calcium indium sulfide [R3m] / revTPSS / calculated bandgap energy: 1.10 eV [expt.: CaIn2S4 (Fd-3m): band gap 1.98 eV]
In6PBi2Sb3 [Cm] / vdW-DF-cx / calculated bandgap energy: 0.00 eV
MgGeO3 [R3], -3.6% biaxial strain in the (0001) plane, other dimensions held / HSE06 / calculated bandgap energy: 5.43 eV [expt.: unstrained MgGeO3 (Pbca): optical gap 5.68 eV (polycrystal, 295 K, diffuse reflectance)]
AgRb2AsF6 [Fm-3m], same cell size and shape as Rb2AgRuF6 / MS1 / calculated bandgap energy: 2.40 eV
Al2GaP3 [Cc], uniaxial [100] strain of +1% / EV93 / calculated bandgap energy: 2.09 eV
MgMnNb6 [Pm-3], -2.4% [111] uniaxial strain, lateral dimensions fixed / HSE06 / calculated bandgap energy: 0.00 eV
MnFePt2Ni4 [Pmm2], +0.8% biaxial strain in the (001) plane / r2SCAN / calculated bandgap energy: 0.00 eV
CaBaSeTe [Cm] / r²SCANh / calculated bandgap energy: 2.50 eV